According to r²SCAN, rhombohedral ordered Mg0.4Hg0.4Zn0.2Te [R3m] (R3m order with 25% unlike pairs) has a volume per atom of 33.4 Å³/atom. According to HSE06, hexagonal yttrium disilicide [P6/mmm] (-1% uniaxial strain along [0001]) has a volume per atom of 18.7 Å³/atom. Experimentally, unstrained YSi2 (P6/mmm) has a volume of 17.53 Å³/atom (diffraction).